DFT results

Task: estimate the GGA-PBEsol result for Li16TaNbP8O (R3) (+1.5% biaxial strain in the (0001) plane).
Answer: ε⊥ (normal to the (0001) plane) -0.931 %

Measurements on CdS (P63mc) find a shear modulus of 15 GPa (hexagonal, 293 K, polycrystal average from single-crystal data), a Young's modulus of 42 GPa, a C11 of 90.7 GPa, a C12 of 52.08 GPa (B4 (α-ZnS type), 300 K) and a C13 of 46.2 GPa (hexagonal, single crystal, constant electric field).
Q: What does r²SCAN give for wurtzite cadmium(II) sulfide (P63mc, no. 186)?
A: The arithmetic mean of the Voigt and Reuss shear moduli is 16.88 GPa, the VRH-averaged elastic modulus E is 46.31 GPa, the C11 is 84.24 GPa, the C12 is 51.89 GPa and the C13 is 44.67 GPa.